| Compound | Symmetry | System | Method | Remark | Result | experimental value |
|---|---|---|---|---|---|---|
| Y2Sc4InN7 | Cm | - | DFT (LDA) | - | effective mass of electrons 0.32 m₀ | - |
| HfZrSe4 | R-3m | at 6 GPa | DFT (r2SCAN) | - | cell volume per atom 20.6 A^3/atom | - |
| Nb3V3C4 | P4mm | under 2.5 GPa pressure | AM05 | - | computed bandgap 0.00 eV | - |
| KO3Cl phase II | R3m | on the lattice of KO3Br | GW (G0W0@PBE) | - | computed bandgap 8.57 eV | unstrained KO3Cl (P21/m): band gap = 8.0 eV (reflection and photoemission yield spectra) |
| Si3CSn2 | P3m1 | +1.5% equibiaxial strain in (0001) | PET-OMat-S (machine-learned potential) | - | E(ε) − E(0) 4.326 meV/atom; direction-averaged in-plane stress σip (positive for tension) 2.136 GPa | - |
| Sn2SeO3 | R-3m | - | DFT-PBEsol | - | cell volume per atom 17.0 A^3/atom | - |
| In8N5P3 | P3m1 | -3% equibiaxial strain in (0001) | DFT-PBE | - | perpendicular strain ε⊥ along the (0001) normal 2.140 % | - |
| Ag3CuIn8 | C222 | uniaxially strained by -0.8% along [100] | DFT (r2SCAN) | - | maximum distance from Cu to its first-shell neighbors 2.900 Å; mean transverse normal strain 0.282 % | - |
| Sr2H3I | P-3m1 | +2% uniaxial strain along [1-100], other dimensions held | DFT (r2SCAN) | doubtful | effective mass of electrons 0.56 m₀ | - |
| Ca3H2I4 | I4/mmm | under 1.5 GPa pressure | DFT (r2SCAN) | - | cell volume per atom 35.9 A^3/atom | - |
| monoclinic InSe | - | - | DFT-PBE | - | computed lowest direct bandgap 1.004 eV | InSe (rhombohedral, R3m): smallest direct gap = 1.35 eV |
| NaLiH2 | P4/mmm | -2% equibiaxial strain in (001) | GW (G0W0@PBE) | - | computed lowest direct bandgap 6.100 eV | - |
| SiSn | R3m | -1% biaxial strain in the (0001) plane | DFT-PBE | doubtful | effective mass of electrons 0.03 m₀ | - |
| NaSb | P4/mmm | - | PET-OMat-S (machine-learned potential) | - | heat of formation -0.31 eV per atom | NaSb (P21/c): formation enthalpy = -66.11 kJ/mol (selected value of Hultgren et al.) |
| moganite (SiO2) | C2/c | -1% uniaxial strain along [001] | DFT (r2SCAN) | - | cell volume per atom 12.5 A^3/atom | unstrained SiO2 (C2/c): volume = 12.67 Å³/atom (298 K, diffraction) |
| LaGaSe3 | R3c | - | PET-OMAD-S (machine-learned potential) | doubtful: it relaxed to a cell whose proportions differ from the given one's by over 8% | heat of formation -1.07 eV per atom | - |